First-principles data

CrB-type CaSi (Cmcm)
functional: r²SCAN
ΔHf: -0.6 eV atom⁻¹
measured: formation enthalpy -99.21 kJ/mol (powder, 298 K, Knudsen effusion mass spectrometry and microbalance)

ordered Cd0.5Hg0.5Se (P-4m2)
functional: r²SCAN
ΔHf: -0.5 eV atom⁻¹

LaB6 (Pm-3m)
functional: PBEsol
ΔHf: -0.6 eV atom⁻¹
measured: formation enthalpy -400.4 kJ/mol (298 K, solution calorimetry in Pt)

TaNbWC3 (I4mm)
functional: PBEsol
ΔHf: -0.4 eV atom⁻¹

PtAgCu2 (I-4m2)
functional: MACE-MPA-0 (machine-learned potential)
ΔHf: 0.0 eV atom⁻¹

Ti2MoCN2 (I4/mmm)
functional: LDA
ΔHf: -1.4 eV atom⁻¹

InAuPdAg (P3m1)
functional: PBEsol
ΔHf: -0.1 eV atom⁻¹

Hf2ZrNbN4 (I-4m2)
functional: WC
ΔHf: -2.0 eV atom⁻¹

RhPtNiAl3 (P4mm)
functional: PBEsol
ΔHf: -0.9 eV atom⁻¹

Ga2AlAs2Sb (I-4m2)
functional: r²SCAN
ΔHf: -0.4 eV atom⁻¹

Ga2InAs2Sb (I-4m2)
functional: optB88-vdW
ΔHf: -0.2 eV atom⁻¹

ZnInAlO4 (R3m)
functional: PBEsol
ΔHf: -2.1 eV atom⁻¹

Cu2As (P4/nmm)
functional: PBEsol
ΔHf: 0.0 eV atom⁻¹

Au2AgSn (P-6m2)
functional: r²SCAN
ΔHf: 0.0 eV atom⁻¹

Ru2P (Fm-3m)
functional: PBEsol
ΔHf: -0.3 eV atom⁻¹

In3Sn (I4/mmm)
functional: r2SCAN+rVV10
remark: doubtful: it includes the strain energy of another functional's geometry
ΔHf: 0.0 eV atom⁻¹